{"compound": "lithium cobalt oxide Li5CoO4", "space_group": "No. 41", "method": "r2SCAN+U", "ΔHf [eV atom⁻¹]": -1.9}
{"compound": "scandium manganese silicide ScMn3Si", "space_group": "No. 12", "method": "r²SCAN", "site magnetic moment (max.) [μ_B]": 3.94, "μ0M [T]": 0.00, "absolute value of the spin polarization at EF [%]": 15}
{"compound": "molybdenum manganese arsenide MoMn3As3", "space_group": "No. 12", "method": "r2SCAN+rVV10", "mass density [g cm⁻³]": 7.07, "formation energy with respect to competing phases [meV per atom]": 37, "cohesive energy per atom [eV atom⁻¹]": 4.01, "density of states at the Fermi energy [per eV per atom]": 0.38}
{"compound": "AlNO4", "space_group": "No. 29", "method": "r2SCAN+rVV10", "total magnetic moment per atom [μ_B/atom]": 0.0}
{"compound": "TaMoMn4", "space_group": "F-43m", "method": "r²SCAN", "site magnetic moment (max.) [μ_B]": 2.90, "μ0M [T]": 0.00, "absolute value of the spin polarization at EF [%]": 0.00, "energy advantage of parallel spin alignment over the best alternative arrangement [meV per magnetic atom]": -110}
{"compound": "Ge3Sb23Se43Ta", "space_group": "No. 146", "method": "r2SCAN+rVV10", "monolayer ionization potential [eV]": 5.76, "ΔE_vac across an isolated layer [eV]": 0.21, "calculated Eg(monolayer) − Eg(bulk) [eV]": 0.02, "total magnetic moment per area of an isolated single layer [μB per nm²]": 0, "layer exfoliation energy [meV/Å²]": 2.6}
{"compound": "cobalt gallium selenide CoGa2Se3", "space_group": "No. 12", "method": "r2SCAN+rVV10", "atomic volume [Å^3/atom]": 22}
{"compound": "Zr2NbAl intermetallic", "space_group": "No. 131", "method": "r²SCAN", "atomic volume [Å^3/atom]": 20}
{"compound": "molybdenum iron aluminum silicide MoFe3Al6Si2", "space_group": "No. 129", "method": "GGA-PBEsol", "bulk modulus [GPa]": 169}
{"compound": "Ba3Nb2Mo2O12", "space_group": "I-42d", "method": "GGA-PBEsol", "mass density [g cm⁻³]": 6.39, "formation energy with respect to competing phases [meV per atom]": 17, "density of states at the Fermi energy [per eV per atom]": 0.24}
{"compound": "ScIn3O3", "space_group": "C2/m", "method": "r²SCAN", "mass density [g cm⁻³]": 6.16, "formation energy with respect to competing phases [meV per atom]": 105, "cohesive energy per atom [eV atom⁻¹]": 4.76, "density of states at the Fermi energy [per eV per atom]": 0.13}
{"compound": "Ca2O7Sb2", "space_group": "No. 152", "method": "HSE", "calculated band-gap energy [eV]": 3.6, "experimental value": "Ca2O7Sb2 (Imma): band gap 4.02 eV"}
{"compound": "bismuth platinum oxide BiPtO4", "space_group": "No. 148", "method": "r2SCAN+rVV10", "remark": "the magnetic order is undecided", "total magnetic moment per atom [μ_B/atom]": 0.0}
{"compound": "Cs2AgAu intermetallic", "space_group": "No. 225", "method": "r²SCAN", "mass density [g cm⁻³]": 5.77, "formation energy with respect to competing phases [meV per atom]": 66, "cohesive energy per atom [eV atom⁻¹]": 2.03}
{"compound": "manganese silicide MnSi", "space_group": "No. 221", "system": "without spin polarization", "method": "r²SCAN", "atomic volume [Å^3/atom]": 11, "experimental value": "MnSi (P213): volume 11.82 Å³/atom (diffraction)"}
{"compound": "indium fluoride InF3", "space_group": "No. 167", "system": "without spin polarization", "method": "r2SCAN+U", "calculated band-gap energy [eV]": 5.1, "experimental value": "InF3 (R-3c): band gap 8.2 eV"}
{"compound": "BaYGe2", "space_group": "P4/mmm", "method": "r²SCAN", "remark": "the magnetic order is undecided", "total magnetic moment per atom [μ_B/atom]": 0.0}
{"compound": "hafnium telluride Hf3Te7", "space_group": "No. 147", "method": "rev-vdW-DF2", "mass density [g cm⁻³]": 7.80, "formation energy with respect to competing phases [meV per atom]": 89, "density of states at the Fermi energy [per eV per atom]": 0.64}
{"compound": "Au2WSiTe5", "space_group": "P-1", "method": "r2SCAN+rVV10", "mass density [g cm⁻³]": 8.31, "formation energy with respect to competing phases [meV per atom]": 98, "density of states at the Fermi energy [per eV per atom]": 0.20}
{"compound": "copper cadmium oxide CuCd3O4", "space_group": "No. 12", "system": "start: HSE06", "method": "spin-polarised G₀W₀@HSE06", "energy of the lowest unoccupied d state relative to the CBM (G0W0 on HSE06) [eV]": 2.04}
{"compound": "Li2MnPd3 intermetallic", "space_group": "No. 166", "method": "r²SCAN", "mass density [g cm⁻³]": 7.50, "formation energy with respect to competing phases [meV per atom]": 97, "cohesive energy per atom [eV atom⁻¹]": 3.48, "density of states at the Fermi energy [per eV per atom]": 0.37}
{"compound": "cobalt silicide Co4Si7", "space_group": "No. 166", "system": "(0001)-oriented surface, without spin polarization", "method": "r²SCAN", "surface energy γ [J/m^2]": 1.6}
{"compound": "rock salt NSc", "method": "r²SCAN", "atomic volume [Å^3/atom]": 11, "experimental value": "volume 10.94 Å³/atom (diffraction)"}
{"compound": "Y3MgSn2 intermetallic", "space_group": "No. 26", "method": "r²SCAN", "mass density [g cm⁻³]": 5.33, "formation energy with respect to competing phases [meV per atom]": 73, "cohesive energy per atom [eV atom⁻¹]": 4.11, "density of states at the Fermi energy [per eV per atom]": 0.56}
{"compound": "technetium iron boride TcFe2B", "space_group": "No. 63", "method": "r²SCAN", "G-modulus [GPa]": 138, "Young modulus [GPa]": 347}
{"compound": "NiSi2", "space_group": "Fm-3m", "system": "(111) surface, no spin", "method": "r²SCAN", "work function [eV]": 4.7, "experimental value": "NiSi2 (Fm-3m): work function 5.03 eV"}
{"compound": "Cd6O10Pr2", "space_group": "No. 12", "method": "r²SCAN", "remark": "4f levels left out", "calculated smallest direct gap [eV]": 0.53}
{"compound": "platinum selenide PtSe", "space_group": "No. 166", "system": "without spin polarization", "method": "r2SCAN+rVV10", "calculated band-gap energy [eV]": 0.0}
{"compound": "CuAl2Sn2P5", "space_group": "I4/mmm", "method": "r2SCAN+rVV10", "ΔHf [eV atom⁻¹]": -0.1}
{"compound": "tin silicide SnSi5", "space_group": "No. 119", "method": "r²SCAN", "calculated band-gap energy [eV]": 0.0}
{"compound": "La3Mn2N6", "space_group": "I4/mmm", "method": "r²SCAN", "site magnetic moment (max.) [μ_B]": 2.21, "μ0M [T]": 0.00, "absolute value of the spin polarization at EF [%]": 0.00, "energy advantage of parallel spin alignment over the best alternative arrangement [meV per magnetic atom]": -11}
{"compound": "LiLa4AlTiO10", "space_group": "Cmc21", "method": "r²SCAN", "mass density [g cm⁻³]": 6.33, "formation energy with respect to competing phases [meV per atom]": 27, "cohesive energy per atom [eV atom⁻¹]": 6.67}